Calculated properties

Within DFT-PBE, SrMgF4 (space group Cmc21) (+1% (001) biaxial strain) is found to have a CBM effective mass of 0.54 m0.
GaAlO3 (space group R3c) (uniaxial strain ε = +1.5% along [0001]) was studied in DFT-PBEsol, where its CBM effective mass equals 0.33 m0.
Ga3Al3PAs5 (space group P3m1) (keeping the In3Al3PAs5 lattice) was studied in DFT (LDA), where its CBM effective mass equals 0.03 m0.
Within DFT-r2SCAN, cubic perovskite KPbBr3 (space group Pm-3m) is found to have a CBM effective mass of 0.22 m0.
Ta2O5 (space group Cmmm) (uniaxial strain ε = +3% along [100]) was studied in PW91 (remark: doubtful), where its CBM effective mass equals 0.42 m0.
HfSiC2 (space group P3m1) was studied in optB88-vdW, where its CBM effective mass equals 0.61 m0.
TaNbO5 (space group Pm) was studied in PBEsol+U (remark: doubtful), where its CBM effective mass equals 0.51 m0.
Within DFT-PBEsol, HgMgSeTe (space group Pmm2) is found to have a CBM effective mass of 0.06 m0.
Si2As2O (space group Cmc21) was studied in PBEsol+D3, where its CBM effective mass equals 0.43 m0.
cubic SrTiO3 (uniaxial strain ε = -1% along [001]) was studied in DFT-PBE, where its CBM effective mass equals 0.58 m0. In the lab, SrTiO3 (Pm-3m) shows an electron mass of 1.8 mₑ (roughly, a density-of-states mass, at light doping, below 9 K, from the electronic specific heat, on Nb-doped single crystals).
Within DFT (LDA), 1T-HfS2 (sheared by +2.25% between the [1-100] and [0001] axes) (remark: doubtful) is found to have a CBM effective mass of 0.52 m0.
PbZnSe2 (space group P3m1) was studied in DFT-PBEsol, where its CBM effective mass equals 0.35 m0.
BaSrHf2O6 (space group Imm2) was studied in DFT-r2SCAN, where its CBM effective mass equals 0.60 m0.
ScTaO4 (space group Cmc21) was studied in DFT-PBE (remark: doubtful), where its CBM effective mass equals 2.16 m0.
InGaS2 (space group P63mc) was studied in r2SCAN+rVV10, where its CBM effective mass equals 0.20 m0.
Rb4HfSe4 (space group P-43m) was studied in DFT-PBE, where its CBM effective mass equals 0.38 m0.
YTaO4 (space group I41md) (keeping the ScTaO4 lattice) was studied in DFT-r2SCAN, where its CBM effective mass equals 0.93 m0.
Mo2S2SeTe (space group P3m1) (-1.2% (0001) biaxial strain) was studied in PBE+D3(BJ), where its CBM effective mass equals 0.64 m0.
GeSi5C6 (space group P31m) (+0.5% (10-10) biaxial strain) was studied in DFT-PBE, where its CBM effective mass equals 0.37 m0.
Sc2GaAlN4 (space group P3m1) was studied in DFT-PBEsol, where its CBM effective mass equals 0.33 m0.
Within DFT-PBE, Pb2HfTiO6 (space group P4mm) (-0.8% (001) biaxial strain) (remark: doubtful) is found to have a CBM effective mass of 0.88 m0.
KBaI3 (space group Pnma) was studied in DFT-r2SCAN, where its CBM effective mass equals 0.35 m0.
ScPb2AsO6 (space group Fm-3m) was studied in DFT (LDA), where its CBM effective mass equals 0.53 m0.
HfZr2S3Se3 (space group P3m1) was studied in r2SCAN+D3(BJ), where its CBM effective mass equals 0.61 m0.
Within DFT-PBEsol, CaPbF4 (space group R-3m) is found to have a CBM effective mass of 0.57 m0.
A 2D sheet of BiSbSeTe2 (uniaxial strain of +3% in the sheet plane, transverse to the shortest primitive vector) was studied in DFT-PBEsol, where its CBM effective mass equals 0.09 m0.
Within DFT-PBE, ordered Hg0.5Zn0.5S (space group Cm) is found to have a CBM effective mass of 0.07 m0.
Within DFT-PBEsol, Sr2ZrTiO6 (space group Fm-3m) (-1% (111) biaxial strain) is found to have a CBM effective mass of 0.56 m0.
Within DFT-PBE, KLiNb2O6 (space group R3) (-3% biaxial strain in the (0001) plane) (remark: doubtful) is found to have a CBM effective mass of 2.51 m0.
Within DFT (LDA), Sc5In2N7 (space group R-3m) (+2.25% (0001) biaxial strain) is found to have a CBM effective mass of 0.52 m0.
AsI3 (space group R-3) (uniaxial strain ε = +2% along [1-100]) was studied in DFT (LDA), where its CBM effective mass equals 0.73 m0.
Within mBJ, MgZn2O3 (space group Cmc21) is found to have a CBM effective mass of 0.39 m0.